DFT results

| formula | symmetry | case | method | remark | result | experiment |
|---|---|---|---|---|---|---|
| Zr6GeBi2 | P-62m | (10-10) surface, 13.2 Å film | GGA-PBEsol | - | DOS near E<sub>F</sub> (about ±0.2 eV) 0.858 states/eV per atom | - |
| LiCaAs | Pnma, No. 62 | (0 0 1)-oriented surface, 3.9 Å slab | HISS | - | ionization energy 3.16 eV | - |
| CrBO<sub>4</sub> | I-4, No. 82 | - | HSE | - | computed electronic gap between occupied and empty levels 2.438 eV; largest local spin magnetic moment μ<sub>spin</sub> 1.031 μ_B | - |
| Ta<sub>3</sub>NbP<sub>8</sub> | P1, No. 1 | - | r²SCAN | - | mean Ta–neighbor distance (11 nearest neighbors) 2.758 Å | - |
| InGaSSe | Pmn21 | (100) surface, 7.7 Å film | SCAN | - | ionization energy 5.97 eV | - |
| MgY3Pd2CuAl2 | Amm2 | (010) surface, 18.5 Å film | vdW-DF-C09 | - | DOS near E<sub>F</sub> (about ±0.2 eV) 0.676 states/eV per atom | - |
| Ru<sub>4</sub>Pt<sub>3</sub> | I4/mmm, No. 139 | (1 1 0)-oriented surface, 9.5 Å slab | BEEF-vdW | doubtful: it includes the strain energy of another functional's geometry | surface energy γ 2.56 J m-2 | - |
| MgCoO<sub>3</sub> | R-3, No. 148 | (0001)-oriented surface, 13.5 Å slab | HSE03 | - | ionization energy 8.84 eV | - |
| TaNbPd<sub>6</sub> | P-6m2, No. 187 | - | r²SCAN | - | computed E<sub>g</sub> 0.00 eV | - |
| C40 TaSi2 | P6422 | (11-20) surface, 5.6 Å film | DFT-LDA | - | work function φ 4.23 eV | TaSi2 (P6422): work function = 4.75 eV |
| Cd<sub>5</sub>Pb<sub>3</sub>S<sub>2</sub>Se<sub>2</sub>Te<sub>4</sub> | Fmmm, No. 69 | - | DFT-LDA | doubtful: it includes the strain energy of another functional's geometry | excess enthalpy over a mechanical mixture of Pmmm Pb<sub>4</sub>SSeTe<sub>2</sub> and Pmmm Cd<sub>4</sub>SSeTe<sub>2</sub> 40.71 meV per atom | - |
| Y4GeBi2Te | P2/m | I substituting for Te, 1 in 4 | r²SCAN | - | substitution energy E<sub>sub</sub> 0.89 eV | - |
| Ag<sub>8</sub>Ga | I4/mmm, No. 139 | (1 1 0)-oriented surface, 12.1 Å slab | rev-vdW-DF2 | doubtful: it includes the strain energy of another functional's geometry | surface energy γ 1.15 J m-2 | - |
| MnPd6In | P4/mmm | neutral Mn vacancy, 32-atom cell, from the pure elements | r²SCAN+rVV10 | - | E<sub>form</sub> 3.14 eV | - |
| calcite-type iron(III) borate | - | - | PBEsol+SOC | - | largest local spin magnetic moment μ<sub>spin</sub> 3.831 μ_B; highest atom-resolved orbital moment m<sub>L</sub> in absolute value 0.027 μ_B | ordered moment = 4.7 μB (for Fe, 77 K) |
| Ba<sub>3</sub>CaTe<sub>4</sub> | P2/c, No. 13 | neutral Ar interstitial (Ar<sub>i</sub>), 32-atom host supercell | HSE | - | computed width of the largest electronic gap close to E<sub>F</sub> 2.232 eV; computed electronic gap between occupied and empty levels 2.232 eV | - |
| LiGeBiTe<sub>3</sub> | P3m1, No. 156 | - | PET-OMat-S (machine-learned potential) | - | bulk elastic modulus 30 GPa | - |
| Ta2Mo4B3C | Amm2 | - | TM | - | ΔE<sub>f</sub> -0.34 eV atom⁻¹ | - |
| CuAl7 | P1 | - | GGA-PBEsol | - | DOS near E<sub>F</sub> (about ±0.4 eV) 0.359 states/eV per atom | - |
| CsTlTcFCl<sub>5</sub> | Imm2, No. 44 | - | r²SCAN+SOC | - | ΔE<sub>f</sub> -1.43 eV atom⁻¹ | - |
| RhPt<sub>2</sub>Al<sub>4</sub> | R-3m, No. 166 | - | PET-OMat-S (machine-learned potential) | - | bulk elastic modulus 158 GPa | - |
| HfTeHI | R3m, No. 160 | two-dimensional (2D) nanosheet, number of layers: 3 | SevenNet-l3i5+D3(BJ) (machine-learned potential) | - | cleavage energy E<sub>cl</sub> 0.49 J m-2 | - |
| InGa<sub>4</sub>PSb<sub>4</sub> | R3m, No. 160 | (11-20)-oriented surface, 8.6 Å slab | r²SCAN | - | E<sub>vac</sub> − E<sub>CBM</sub> 3.95 eV | - |
| MgVRuCo | F-43m | neutral Ru vacancy, 32-atom cell, from the pure elements | r²SCAN | - | E<sub>form</sub> 2.14 eV | - |
| CaNiSi<sub>2</sub> | - | slab model of the (11-20) surface, slab thickness of about 8 Å, surface indexed in the ordered cell | r²SCAN | - | work function φ 3.93 eV | - |
| Ta5B2Ge | I4/mcm | Al substituting for B, 25% Al | GGA-PBEsol | - | DOS near E<sub>F</sub> (about ±0.4 eV) 0.398 states/eV per atom | - |
| BaIrRh<sub>2</sub>In<sub>4</sub> | C2/m, No. 12 | - | r²SCAN | - | average volume per atom 22.6 Å^3/atom | - |
| TlHfS<sub>2</sub>F | P2<sub>1</sub>/m, No. 11 | (1 0 0)-oriented surface, 15.0 Å slab | HISS+SOC | - | E<sub>vac</sub> − E<sub>CBM</sub> 4.28 eV | - |
| TiMoAlN | P6<sub>3</sub>mc, No. 186 | Sb-for-Mo substitution (SbMo), on 1 of 8 sublattice sites | r²SCAN | - | substitution energy E<sub>sub</sub> 3.88 eV | - |
| NaAsS<sub>2</sub> | C2/c, No. 15 | (0 0 1)-oriented surface, 5.5 Å slab | HSE12 | - | computed direct band gap 2.302 eV | bulk NaAsS2 (P21/c): band gap = 2.23 eV |
| Cs<sub>2</sub>AlH<sub>4</sub>F | P4/mmm, No. 123 | - | r²SCAN | - | elastic Debye temperature θ<sub>D</sub> 255.3 K | - |
| SrPdNiZn | R3m | - | r²SCAN | - | DOS near E<sub>F</sub> (about ±0.2 eV) 0.434 states/eV per atom; mean Fermi velocity ⟨v<sub>F</sub>⟩ 5.853 10⁵ m/s | - |